Calculated properties

1. wurtzite InP (P6_3mc, hexagonal), +0.8% uniaxial strain along [1-100]: HSE06@PBE calculated minimum direct band gap 1.381 eV [lab value: InP (P63mc): band gap = 1.42 eV (nanostructure, 300 K, photoluminescence)]